DFT results

crystal & system & lab value & theory & result \\
\hline
cubic BAs & +2.4% biaxial strain in the (110) plane, other dimensions held & unstrained BAs (cubic, F-43m): band gap 1.81 eV & GW (G0W0@PBE) & calculated E$_{gap}$ 1.64 eV \\
alpha-Mg$_3$Sb$_2$ & - & volume 26.18 Å³/atom (diffraction) & PBEsol & cell volume per atom 25.8 Å3/atom \\